## XeF2 (I4/mmm)
HSE06+D3 results
cell parameter a: 4.393 Å
lattice constant c: 7.152 Å
crystal density: 4.072 g/cm3
mean nearest-neighbour (NN) spacing: 1.995 Å
experiment: a = 4.315, c = 6.99 Å (tetragonal, single crystal, X-ray and neutron diffraction), density = 4.3 g/cm³ (solid, tetragonal)

## W2CSi (Imm2)
r2SCAN+rVV10+SOC results
average volume per atom: 13 Å3/atom

## AgCuZnSnTe4 (I-4)
LDA results
remark: doubtful: it includes the strain energy of another functional's geometry
E_form: -0.1 eV atom⁻¹

## Sr2AgSb (R-3m)
HSE06 results
crystal density: 5.319 g/cm3
mean nearest-neighbour (NN) spacing: 3.449 Å
cell parameter a: 5.633 Å
lattice constant c: 13.80 Å
mean distance d_avg of the 6 nearest atoms from the Sb site: 3.449 Å

## Zr2Ti2GeSi (P4mm), (001) plane strained biaxially by +1%
HSE06 results
theoretical bandgap energy: 0.0 eV

## MnCoPtAl (F-43m)
WC results
E_form: -0.5 eV atom⁻¹

## Sc4HfCu (P4/mmm), on the lattice of Sc4HfAg
PBEsol results
DOS near EF (about ±0.2 eV): 1.309 states/eV per atom
polarization-averaged intraband plasma energy: 2.784 eV
Drude plasma frequency for light polarized in the basal plane: 3.108 eV
unscreened plasma frequency along c: 1.983 eV
(ρλ)_avg over directions: 14.09 10⁻¹⁶ Ω m²
basal-plane resistivity scaling figure of merit (ρ0λ): 12.33 10⁻¹⁶ Ω m²

## Ba2ZnSn (Fm-3m)
PBEsol+D3(BJ) results
E_form: -0.5 eV atom⁻¹

## tetragonal perovskite SrHfO3, (100) plane strained biaxially by +4.5%
HISS results
theoretical Eg (direct): 5.952 eV
experiment: SrHfO3 (Pnma): band gap = 6.1 eV (film, spectroscopic ellipsometry)

## CdIn4P4Se (R3m)
SevenNet-0 (machine-learned potential) results
single-crystal elastic constant C44: 19.78 GPa
Poisson's ratio νH in the Hill approximation: 0.304
polycrystalline P-wave velocity: 4.256 km/s
transverse wave speed cT in a polycrystalline solid: 2.259 km/s
Debye temperature from elastic wave velocities: 250.4 K

## Sn4Se3S3 (P2/m)
vdW-DF-cx results
average volume per atom: 24 Å3/atom

## In4AsPSb2 (Cm), shear strain of +1.2% between the [010] and [100] directions
r2SCAN results
remark: doubtful: the gap is so narrow that the bands may be crossed or inverted
theoretical Eg (direct): 0.024 eV

## Cd2Hg2ZnS5 (I-4m2), (001) plane strained biaxially by -1%
Stillinger-Weber (force field) results
strain energy per atom: 1.612 meV/atom
mean biaxial stress (tension positive): -1.091 GPa

## Heusler MnRh2Ge (Fm-3m)
optB86b-vdW results
remark: doubtful: it includes the strain energy of another functional's geometry
E_form: -0.4 eV atom⁻¹

## FrPtF6 (R-3m), (0001) plane strained biaxially by +2%
PBEsol results
remark: without LO-TO splitting
highest phonon wavenumber at q = 0 (without LO–TO splitting): 622 1/cm

## LuAg2Al (Fm-3m)
r2SCAN results
λe-ph: 0.453
electron mean free path (EMFP) at 300 K: 7.754 nm

## SrCaMo2O8 (I-4)
PET-OMat-S (machine-learned potential) results
average volume per atom: 14 Å3/atom

## Ga2NP (R3m), -1% strain applied along the [1-100] axis
PBEsol results
DOS near EF (about ±0.2 eV): 0.079 states/eV per atom
polarization-averaged intraband plasma energy: 1.663 eV
(ρλ)_avg over directions: 82.81 10⁻¹⁶ Ω m²
strain energy per atom: 0.661 meV/atom
uniaxial stress σ (positive in tension): -1.381 GPa

## Na2SnSTe2 (P3m1)
LDA results
average volume per atom: 26 Å3/atom

## Mg2CdZnTe4 (P-4m2), +1% biaxial strain in the (110) plane
PET-OMAD-S (machine-learned potential) results
average volume per atom: 32 Å3/atom

## Mo5W (Cmmm)
r2SCAN results
crystal density: 11.71 g/cm3
mean nearest-neighbour (NN) spacing: 2.730 Å
cell parameter a: 4.461 Å
cell length b: 13.38 Å
lattice constant c: 3.153 Å
mean separation ⟨d⟩ between molybdenum and its 8 closest neighbors: 2.731 Å

## TiCuAg (I4mm)
PBEsol results
theoretical bandgap energy: 0.0 eV

## Ti2VMoN2 (Imm2), -2% strain applied along the [001] axis
HSE06 results
DOS near EF (about ±0.2 eV): 0.415 states/eV per atom
strain energy per atom: 2.885 meV/atom
uniaxial stress σ (positive in tension): -4.142 GPa

## HfTa2WO10 (P4mm)
r2SCAN+SOC results
theoretical bandgap energy: 1.9 eV

## Cd2Zn3S4Se (I-4m2)
r2SCAN results
remark: without LO-TO splitting
highest phonon wavenumber at q = 0 (without LO–TO splitting): 316 1/cm

## BaCu2GeSe4 (I222)
LDA results
average volume per atom: 24 Å3/atom

## ZnTiO3 (Cmc21)
PBEsol results
remark: without LO-TO splitting
highest phonon wavenumber at q = 0 (without LO–TO splitting): 760 1/cm

## Mg6Hf2ZrIn3 (C2/m), pressure: 8 GPa
PBEsol results
average volume per atom: 19 Å3/atom

## CaHfF6 (Fm-3m)
r2SCAN results
cell parameter a: 8.506 Å
crystal density: 3.589 g/cm3
mean nearest-neighbour (NN) spacing: 2.033 Å
experiment: a = 8.462 Å (ordered ReO3 type, cubic, 298 K)

## Cs2NiF5 (P4/mmm), -2.4% strain applied along the [001] axis
HSE06 results
total magnetic moment per atom: 0.0 μB/atom

## TlMgScCl6 (P312)
r2SCAN results
directional harmonic mean hole mass ⟨1/mh*⟩⁻¹: 0.766 m_e

## Al3N2As (P3m1), fixed Al3N2P cell
HSE06 results
theoretical bandgap energy: 0.0 eV